DFT results

- Ruddlesden–Popper LiLaTiO4: DFT-HSE06 computed minimum direct band gap 4.14 eV, bandgap calculated with spin–orbit coupling (SOC) 4.02 eV
- LiAgAu2Ti2O6 in C2/m: DFT-HSE06 computed minimum direct band gap 2.10 eV, bandgap calculated with spin–orbit coupling (SOC) 1.94 eV
- vaterite lutetium borate in C2/c: r2SCAN0 computed minimum direct band gap 8.58 eV, bandgap calculated with spin–orbit coupling (SOC) 8.49 eV, ρ_calc 7.51 g/cc, ΔE vs. competing phases -52 meV per atom; vs expt.: LuBO3 (phase not stated): density = 6.9 g/cm³
- Ge15Si2 in F-43m: DFT-HSE06 computed minimum direct band gap 1.47 eV, bandgap calculated with spin–orbit coupling (SOC) 1.46 eV, ρ_calc 4.33 g/cc, ΔE vs. competing phases 37 meV per atom
- TlMgB5O10 in P2_1/c: DFT-HSE06 computed minimum direct band gap 3.49 eV
- Sc3InO6 in Ia-3: DFT-HSE06 computed minimum direct band gap 4.80 eV, ρ_calc 4.72 g/cc, ΔE vs. competing phases 20 meV per atom
- La3Sb5O12 in I-43m: DFT-HSE06 computed minimum direct band gap 4.35 eV, bandgap calculated with spin–orbit coupling (SOC) 4.34 eV, ρ_calc 5.77 g/cc, ΔE vs. competing phases -38 meV per atom
- chalcopyrite magnesium silicon nitride in I-42d: DFT-HSE06 computed minimum direct band gap 4.96 eV; vs expt.: MgSiN2 (Pna21): smallest direct gap = 6.35 eV (film, optical transmittance)
- KPrSe2 in R-3m: DFT-HSE06 (remark: 4f levels left out) computed minimum direct band gap 3.25 eV, bandgap calculated with spin–orbit coupling (SOC) 2.49 eV
- BaBON in P2_1/c: DFT-HSE06 computed minimum direct band gap 4.05 eV, bandgap calculated with spin–orbit coupling (SOC) 4.05 eV, ρ_calc 4.96 g/cc, ΔE vs. competing phases -45 meV per atom
- CsNdTe2 in P6_3/mmc: DFT-HSE06 (remark: 4f levels left out) computed minimum direct band gap 2.26 eV, bandgap calculated with spin–orbit coupling (SOC) 1.63 eV
- LuGaS2 in R-3m: HSE06+D3 computed minimum direct band gap 2.78 eV, bandgap calculated with spin–orbit coupling (SOC) 1.63 eV, ρ_calc 5.61 g/cc, ΔE vs. competing phases 127 meV per atom